Computed values

ZrNi<sub>2</sub>GeN<sub>4</sub> (space group Cm) by optB88-vdW -> V/N 15.5 A^3/atom
La2ScAlO6 (space group R-3) by DFT-PBE -> V/N 12.3 A^3/atom
alpha-aluminum by DFT-PBE -> DOS within ~0.2 eV of E<sub>F</sub> 0.388 states/eV per atom, mean carrier speed at the Fermi energy 14.99 10⁵ m/s, G<sub>H</sub> 32.36 GPa, modulus of elasticity (Hill average) 85.35 GPa, C<sub>11</sub> 115.2 GPa, C<sub>12</sub> 60.05 GPa; vs experiment: shear modulus = 25 GPa, Young's modulus = 69 GPa (wire), C11 = 108 GPa (fcc), C12 = 62 GPa (fcc, single crystal, 298 K)
GeSb2S4 (space group R-3m), +1% biaxial strain in the (0001) plane, other dimensions held by DFT (LDA) -> DOS within ~0.2 eV of E<sub>F</sub> 0.404 states/eV per atom, strain-induced change in total energy 2.137 meV per atom, direction-averaged in-plane stress σ<sub>ip</sub> (positive for tension) 1.608 GPa
AgAu2N (space group P4/mmm), +1% biaxial strain in the (001) plane by PW91 -> V/N 20.4 A^3/atom
yttrium scandium nitride YScN<sub>2</sub> (space group P4/mmm) by PET-MAD-S 1.6 (machine-learned potential) -> G<sub>H</sub> 135.8 GPa, modulus of elasticity (Hill average) 318.2 GPa, C<sub>11</sub> 338.7 GPa, C<sub>12</sub> 75.00 GPa, C<sub>13</sub> 70.04 GPa, C<sub>33</sub> 346.9 GPa
potassium lanthanum titanium oxide KLaTi<sub>2</sub>O<sub>6</sub> (space group Amm2) by PW91 -> V/N 12.2 A^3/atom
hafnium vanadium oxide HfVO<sub>4</sub> (space group R-3m) by SevenNet-0 (machine-learned potential) -> C<sub>44</sub> 128.3 GPa, Poisson's ratio (Hill) 0.354, polycrystalline P-wave velocity 6.717 km s⁻¹, polycrystalline transverse sound velocity 3.189 km s⁻¹, θ<sub>D</sub> from the mean sound velocity 495.4 K
ScAl2N3 (space group P-3m1) by DFT-HSE06 -> calculated minimum direct band gap 3.808 eV
Co3In4Ga3 (space group Im-3m) by DFT-PBE -> a-axis length 8.998 Å
InGaN2 (space group R-3m), on the lattice of InAlN2 by PW91 -> calculated energy gap 0.70 eV; vs experiment: In0.5Ga0.5N (alloy, wurtzite, P63mc): band gap = 1.75 eV (film, 295 K, optical absorption)
Hf3S2Se2Te2, sheet, +0.5% biaxial strain in its plane by DFT-PBEsol -> work function φ 4.92 eV
mercuric sulfate (HgSO<sub>4</sub>) (space group F-43m) by SevenNet-l3i5 (machine-learned potential) -> lowest q = 0 optical phonon frequency ν<sub>opt</sub> (minus sign if imaginary) -142.1 cm⁻¹
Si<sub>2</sub>GeC (space group Cm), +2% uniaxial strain along [010] by DFT-PBE -> DOS within ~0.2 eV of E<sub>F</sub> 0.164 states/eV per atom
kesterite Cu2ZnSnSe4 (space group I-4), +0.75% biaxial strain in the (001) plane by DFT-PBEsol -> strain-induced change in total energy 0.554 meV per atom, direction-averaged in-plane stress σ<sub>ip</sub> (positive for tension) 0.529 GPa
gallium aluminum arsenide Ga<sub>2</sub>AlAs<sub>3</sub> (space group Imm2), +2% biaxial strain in the (001) plane, other dimensions held by DFT-PBEsol (remark: doubtful) -> strain-induced change in total energy 8.328 meV per atom